Calculated properties

With DFT-PBEsol, we obtain for the titanium niobium aluminum carbide Ti₃Nb₃Al₂C₄ (P-3m1) a lattice constant a of 3.083 Å and a c of 18.66 Å.

Calculations on SrIn2S4 (Cccm) with DFT-PBE yield a mean atomic volume of 26.9 Å^3/atom. Experimentally, SrIn2S4 (Fddd) has a volume of 25.66 Å³/atom (diffraction).

Calculations on a (010)-oriented surface of PtCuSn₂ intermetallic (Pnnm) (3.5 Å thin film) with DFT-PBEsol yield a DOS within ~0.2 eV of E_F of 0.401 states/eV per atom.

Calculations on a (100)-oriented surface of titanium molybdenum carbide TiMoC (I-4m2) (4.3 Å thin film) with DFT-PBE yield a γ_surf of 2.01 J/m^2.

With rVV10, we obtain for a (001)-oriented surface of tungsten germanide WGe₂ (I4/mmm) (12.4 Å thin film) (remark: doubtful: it includes the strain energy of another functional's geometry) a γ_surf of 1.49 J/m^2.

Calculations on monoclinic GaAlO₃ with DFT-PBE yield a lattice constant a of 12.28 Å, a unit cell dimension b of 3.026 Å, a c of 5.765 Å and a lattice angle β of the conventional cell of 103.3 deg.

With PBEsol+D3(BJ), we obtain for a free-standing 2D crystal of 4H-GaSe (layer count 3) a cleavage energy of 0.48 J/m^2.

Calculations on AuIn₂Sn₂ intermetallic (C2/m) with DFT-PBEsol yield a DOS within ~0.2 eV of E_F of 0.439 states/eV per atom.

Calculations on a V_S⁰ center in Mo₂SSeTe₂ (P3m1) (24-atom supercell) with optB88-vdW (remark: doubtful) yield a net μ_spin per cell of 0.243 μ_B and a highest spin moment of any atom of 0.085 μ_B.

With DFT-PBE, we obtain for the hafnium titanium boride HfTiB₄ (Immm) a formation energy per atom of -1.01 eV atom⁻¹.

Calculations on AlCu intermetallic (R-3m) with DFT-r2SCAN yield a DOS within ~0.4 eV of E_F of 0.306 states/eV per atom.

Calculations on a Zr_Hf center in rock-salt HfN (Fm-3m) (12.5% Zr substitution) with revPBE yield a DOS within ~0.4 eV of E_F of 0.295 states/eV per atom.